Computed values

monoclinic GaAlO$_3$ | DFT-HSE06 | calculated minimum direct band gap: 5.62 eV [lab value: GaAlO3 (alloy, R-3c): band gap 6.45 eV (film, XPS energy-loss onset)]
monoclinic Ca$_5$CdO$_6$ (C2/m) | DFT-HSE06 | calculated minimum direct band gap: 4.90 eV | calculated band gap including spin-orbit coupling: 4.74 eV
BaZn2P2 (Pnma) | DFT-HSE06 | calculated minimum direct band gap: 0.94 eV | calculated band gap including spin-orbit coupling: 0.93 eV
Cd2Si2As3P (C2) | DFT-HSE06 | calculated minimum direct band gap: 1.74 eV
trigonal CBTS (P3$_1$21) | DFT-HSE06 | calculated minimum direct band gap: 1.64 eV | calculated band gap including spin-orbit coupling: 1.63 eV [lab value: band gap 1.96 eV (powder), band gap 1.96 eV (powder, 295 K, diffuse reflectance)]
cubic ordered In$_{0.75}$Al$_{0.25}$P (P$\bar{4}$3m) | DFT-HSE06 | calculated minimum direct band gap: 2.08 eV | calculated band gap including spin-orbit coupling: 2.05 eV [lab value: In0.75Al0.25P (alloy, P63mc): band gap 2.05 eV (nanostructure, 300 K, cathodoluminescence)]
monoclinic RbNaTiO$_3$ (C2/c) | DFT-HSE06 | calculated minimum direct band gap: 5.44 eV | calculated band gap including spin-orbit coupling: 5.38 eV | ρ: 3.77 g cm⁻³ | signed distance to the hull of all other phases (positive above): -12 meV per atom
orthorhombic Ag$_6$HgSiSe$_6$ (Pmn2$_1$) | DFT-HSE06 | calculated minimum direct band gap: 1.00 eV | calculated band gap including spin-orbit coupling: 0.98 eV [lab value: Ag6HgSiSe6 (orthorhombic γ-phase): band gap 1.0 eV]
orthorhombic cesium pentafluorotellurate(IV) (Pnma) | DFT-HSE06 | calculated minimum direct band gap: 6.44 eV | calculated band gap including spin-orbit coupling: 6.37 eV
arsenopyrite-type RuSbTe (P2$_1$/c) | DFT-HSE06 | calculated minimum direct band gap: 1.56 eV | calculated band gap including spin-orbit coupling: 1.43 eV [lab value: band gap 0.5 eV (thermal gap, from data above 500 K, resistivity vs temperature)]
Sr2Fe2OSe2F2 (I4/mmm) | DFT-HSE06 | calculated minimum direct band gap: 3.09 eV
rhombohedral Sb2Se3 (R-3m) | r2SCAN+D4 | calculated minimum direct band gap: 0.23 eV [lab value: Sb2Se3 (Pnma): smallest direct gap 1.22 eV]
orthorhombic In$_2$(TeO$_3$)$_3$ (Pnma) | DFT-HSE06 | calculated minimum direct band gap: 4.36 eV
rhombohedral CaHfN$_2$ (R$\bar{3}$m) | DFT-HSE06 | calculated minimum direct band gap: 2.31 eV
trigonal indium monoselenide (P$\bar{3}$m1) | DFT-HSE06 | calculated minimum direct band gap: 0.99 eV [lab value: InSe (hexagonal layered): smallest direct gap 1.4 eV]
trigonal LaAgCdP$_2$ (P3m1) | DFT-HSE06 | calculated minimum direct band gap: 1.51 eV | calculated band gap including spin-orbit coupling: 1.15 eV
tetragonal ErZnAsO (P4/nmm) | DFT-HSE06 (remark: 4f levels left out) | calculated minimum direct band gap: 1.75 eV | calculated band gap including spin-orbit coupling: 1.63 eV
cubic perovskite strontium titanate | DFT-HSE06 | calculated minimum direct band gap: 3.73 eV [lab value: smallest direct gap 3.77 eV (cubic perovskite, single crystal, 300 K, spectroscopic ellipsometry)]
cubic rubidium tantalate (Pm$\bar{3}$m) | DFT-HSE06 | calculated minimum direct band gap: 3.93 eV | calculated band gap including spin-orbit coupling: 3.32 eV
cubic neodymium disilicate (Fd$\bar{3}$m) | DFT-HSE06 (remark: 4f levels left out) | calculated minimum direct band gap: 6.44 eV
hexagonal yttrium heptatantalate (P$\bar{6}$c2) | DFT-HSE06 | calculated minimum direct band gap: 4.83 eV | calculated band gap including spin-orbit coupling: 4.65 eV
monoclinic Ti$_3$SnO$_7$ (P2$_1$/m) | DFT-HSE06 | calculated minimum direct band gap: 2.70 eV | calculated band gap including spin-orbit coupling: 2.53 eV
monoclinic In$_5$P$_3$S$_3$ (Cm) | DFT-HSE06 | calculated minimum direct band gap: 1.81 eV
orthorhombic ordered Mg$_{0.5}$Zn$_{0.5}$S (Pna2$_1$) | DFT-HSE06 | calculated minimum direct band gap: 3.97 eV | ρ: 2.99 g cm⁻³ | signed distance to the hull of all other phases (positive above): 14 meV per atom
monazite-type BiPO4 (P21/c) | DFT-HSE06 | calculated minimum direct band gap: 5.43 eV | calculated band gap including spin-orbit coupling: 4.63 eV [lab value: band gap 3.87 eV (powder, diffuse reflectance)]
orthorhombic Ni$_5$ZrO$_4$(BO$_3$)$_2$ (Pmc2$_1$) | r2SCAN+U | calculated minimum direct band gap: 1.96 eV | calculated band gap including spin-orbit coupling: 1.95 eV
monoclinic CdC$_2$N$_2$H$_{10}$Cl$_4$ (P2$_1$/c) | DFT-HSE06 | calculated minimum direct band gap: 4.90 eV
margarosanite (Ca$_2$PbSi$_3$O$_9$) | r2SCAN+rVV10 | calculated minimum direct band gap: 4.90 eV
hexagonal terbium(III) bromide (P6$_3$/mmc) | DFT-HSE06 (remark: 4f levels left out) | calculated minimum direct band gap: 3.64 eV | calculated band gap including spin-orbit coupling: 3.61 eV
Ho3Ga5O12 (Ia-3d) | DFT-HSE06 (remark: 4f levels left out) | calculated minimum direct band gap: 5.31 eV
Sr3TeO6 (P21/c) | DFT-HSE06 | calculated minimum direct band gap: 5.33 eV
monoclinic LaIn$_3$S$_6$ (P2$_1$/m) | DFT-HSE06 | calculated minimum direct band gap: 2.02 eV | calculated band gap including spin-orbit coupling: 1.97 eV | ρ: 4.99 g cm⁻³ | signed distance to the hull of all other phases (positive above): 44 meV per atom [lab value: LaIn3S6 (orthorhombic, Pbam): density 4.1 g/cm³ (directly measured density)]